DFT (LDA) predicts that trigonal PtIrBaO$_6$ (P312) (remark: doubtful) has a volume per atom of 14.5 Å³ per atom.

DFT-PBEsol predicts that tetragonal Al$_2$Zr$_2$Sc$_4$SiC (I4/mmm) has a volume per atom of 20.5 Å³ per atom.

DFT-r2SCAN predicts that antiperovskite InTi$_3$N ((001) plane strained biaxially by +2%) has a volume per atom of 14.8 Å³ per atom.

r2SCAN-L predicts that hexagonal Pt$_5$W (P$\bar{6}$2m) has a volume per atom of 15.6 Å³ per atom.

DFT-PBEsol gives monoclinic CrNiF$_5$ (C2/c) a volume per atom of 12.1 Å³ per atom.

Experiment gives Ni3Ta (Pmmn) a volume of 12.34 Å³/atom (diffraction). PET-OMat-S (machine-learned potential) predicts that D0a Ni$_3$Ta has a volume per atom of 12.3 Å³ per atom.

DFT-PBEsol gives orthorhombic Mo$_4$W$_4$Nb$_3$Ta$_3$ (Amm2) (ordered, space group Amm2, 33% unlike pairs) a volume per atom of 16.3 Å³ per atom.

MACE-MPA-0 (machine-learned potential) predicts that monoclinic Al$_5$Ni$_2$Ru$_3$ (P2/m) has a volume per atom of 13.0 Å³ per atom.